Compound  Space group  Case  lab value  Functional  Remark  Result
zinc-blende ZnS  F-43m  -  a = 5.406 Å (sphalerite, synthetic)  LAK  -  lattice parameter a 5.455 angstrom
rhombohedral perovskite CsGeCl3  -  based on the r²SCAN-rVV10 crystal structure  -  DFT-HSE06  -  calculated Eg^dir 2.43 eV
B20 CoSi  -  -  C44 = 115.9 GPa (single crystal, 300 K)  AM05  -  stiffness matrix element C33 423 GPa; stiffness matrix element C44 134 GPa; stiffness matrix element C66 134 GPa
zinc-blende GaSb  F-43m  -  C44 = 43.16 GPa (single crystal, 298 K)  vdW-DF2  -  stiffness matrix element C33 54.1 GPa; stiffness matrix element C44 28.6 GPa; stiffness matrix element C66 28.6 GPa
orthorhombic RhLaO3  -  -  -  HSE06+D3  -  formation energy from the elements -2.36 eV per atom
cubic BaZrO3  Pm-3m  on the r2SCAN structure  smallest direct gap = 4.89 eV (cubic perovskite, UV-visible transmittance)  DFT-HSE06  -  calculated Eg^dir 4.97 eV
fcc Pb  -  -  bulk modulus = 41 GPa (approximate value)  LAK  -  compression modulus 32 GPa
monoclinic ZnCs2Ge3S8  P21/c, #14  -  -  r2SCAN-L  it relaxed far from the starting structure  lattice parameter a 7.302 angstrom; unit-cell parameter b 17.059 angstrom; cell length c 15.385 angstrom; ∠(a, c) 123.79 °
wolframite WNiO4  -  -  ordered moment = 2.25 μB (for Ni, by neutron diffraction, on a single crystal)  PBE+D3  -  m_spin(Ni) 1.49 μB
monoclinic BeAlSiO5H  P21/c, #14  -  bulk modulus = 159 GPa (euclase, single crystal, isothermal, pressure derivative assumed 4, static compression)  r2SCAN0  -  compression modulus 166 GPa
orthorhombic RbPSe6  Pca21, #29  based on the r²SCAN-rVV10 crystal structure  -  DD-RSH-CAM with spin-orbit coupling  -  calculated band-gap energy 3.02 eV
monoclinic In6S7  P21/m, #11  -  band gap = 0.75 eV (intrinsic dark conductivity)  r2SCANh  -  calculated band-gap energy 0.92 eV
CoP3 skutterudite  -  r2SCAN-optimized structure  band gap = 0.43 eV (skutterudite, 298 K)  LAK  -  calculated band-gap energy 0.17 eV
dwornikite (NiSO4·H2O)  -  -  volume = 9.50 Å³/atom (diffraction)  LAK  -  volume 9.6 Å3/atom
orthorhombic MnEuO3  Pnma, #62  -  -  r2SCAN+D3  -  net magnetization 0.57 μB/atom
rhombohedral BeLi2F4  R-3, #148  -  -  vdW-DF2  -  calculated band-gap energy 7.34 eV